InGaSe2 (I4/mcm), +0.8% uniaxial strain along [100]; DFT-LDA; cell parameter along the c axis: 6.202 Å; ρ: 6.025 g/cc; mean nearest-neighbour distance: 2.590 Å; shortest In nearest-neighbour distance: 3.101 Å; longest In bond length in the first coordination shell: 3.299 Å [expt.: unstrained InGaSe2 (I4/mcm): a = 8.051, c = 6.317 Å (X-ray diffraction)]
Na2LiOs2O6 (R-3); DFT-LDA; magnetic moment per atom: 0.04 Bohr magnetons per atom